Simulation summary

## tricopper nitride (space group Pm-3m, #221), sheared by +5.4% between the [001] and [110] axes
M06 results
calculated energy gap: 1.73 eV
lab value: unstrained Cu3N (Pm-3m): band gap 1.75 eV

## PbMg2Se2Te (space group Immm, #71), uniaxial strain ∥ [001]: +2.25%
HSE06 results
calculated energy gap: 0.99 eV

## CaFeNiSi2 (space group C2)
HSE06 results
calculated energy gap: 0.00 eV

## CsBe4As3 (space group P4/mmm)
HSE06 results
calculated energy gap: 1.15 eV

## C12H10I2ZnN2O4 (space group P-1, #2)
GW (G0W0 from r²SCAN) results
calculated energy gap: 3.89 eV

## Hg2MgSTe2 (space group I-4m2, #119), +0.5% biaxial strain parallel to (110)
r2SCAN results
calculated energy gap: 0.53 eV

## Cr4Ge2CN (space group P-3m1, #164), nonmagnetic calculation
PBEsol results
calculated energy gap: 0.00 eV

## Hf2Ni2AlAs (space group I-42d, #122), uniaxial strain ∥ [001]: -1%
evGW@r²SCAN results
calculated energy gap: 1.12 eV

## WFe2Ni (space group P4/mmm, #123)
HSE06 results
remark: doubtful
calculated energy gap: 0.00 eV

## H3Se2 (space group P1, #1), pressurized to 1 GPa
r2SCAN results
calculated energy gap: 2.75 eV

## HfMnIr2Co2Ga2 (space group P-4m2)
HISS results
calculated energy gap: 0.00 eV

## MgCd2ZnS4 (space group P-42m, #111)
HSEsol results
calculated energy gap: 2.79 eV

## beta-tellurium(VI) oxide, sheared by +2.25% between the [1-100] and [11-20] axes
TPSSh results
calculated energy gap: 2.48 eV
lab value: unstrained TeO3 (VF3-type rhombohedral (phase I, beta-TeO3), R-3c): band gap 3.25 eV (powder)

## Hf2N (space group I41/amd), +1.6% uniaxial strain along [110]
PBEsol results
calculated energy gap: 0.00 eV

## TiPtIn (space group P-62m, #189)
v2-sregTM results
calculated energy gap: 0.00 eV

## TaNbN2 (space group P-3m1), +1.5% biaxial strain in the (11-20) plane
optB88-vdW results
calculated energy gap: 0.00 eV

## La2Pt8NiPd (space group P-6m2, #187)
HSE06 results
calculated energy gap: 0.00 eV

## Pb3SnTe4 (space group C2/m), -0.5% biaxial strain in the (001) plane
MS2 results
calculated energy gap: 0.46 eV

## Y2Se3 (space group P-3m1), +2.25% shear strain between [1-100] and [0001]
HISS results
calculated energy gap: 2.13 eV

## Fe3Sn2 (space group R-3m), +3% uniaxial strain along [0001]
PBEsol+DMFT results
calculated energy gap: 0.00 eV

## Li2V2SeTe3 (space group P3m1, #156), pressurized to 4 GPa
HSE06 results
calculated energy gap: 0.40 eV

## Lu2CCl2 (space group R-3m), at 3 GPa
HSE06+D3 results
calculated energy gap: 1.69 eV

## Ni4Cu3 (space group I4/mmm), +1.5% biaxial strain in the (001) plane
HSE06 results
calculated energy gap: 0.00 eV

## chalcopyrite silver aluminum ditelluride, -1.5% biaxial strain parallel to (100)
r²SCAN-L results
calculated energy gap: 1.58 eV
lab value: unstrained AgAlTe2 (chalcopyrite, I-42d): band gap 2.27 eV (direct)